First-principles data

mTASK gives gallium monosulfide (GaS) (space group R-3m) a calculated direct gap Eg,dir of 3.284 eV. Experiment gives GaS (3-layer polytype, R-3m) a band gap of 2.55 eV (film, room-temperature photoluminescence).
HSE06 gives Na2ScInI6 (space group R3) a calculated direct gap Eg,dir of 2.785 eV.
LDA predicts that barium fluosilicate (BaSiF6) (space group Fm-3m) (under biaxial strain of +4.5% in the (001) plane) has a calculated direct gap Eg,dir of 6.324 eV.
HSE06 gives cubic rubidium hexabromotellurate(IV) a calculated direct gap Eg,dir of 2.946 eV.
TASK predicts that Cs2InGaH4 (space group Amm2) has a calculated direct gap Eg,dir of 1.815 eV.
HSE06 predicts that SnGe (space group P3m1) (under biaxial strain of +1.5% in the (11-20) plane) has a calculated direct gap Eg,dir of 0.218 eV.
r2SCAN0 gives Sn4S2SeTe (space group P4mm) (remark: doubtful) a calculated direct gap Eg,dir of 0.938 eV.
r2SCAN+D3(BJ)-ATM predicts that magnesium germanium diphosphide (MgGeP2) (space group I-42d) (under biaxial strain of -2% in the (100) plane) has a calculated direct gap Eg,dir of 1.552 eV. In the lab, unstrained MgGeP2 (sphalerite, F-43m) shows a band gap of 2.0 eV.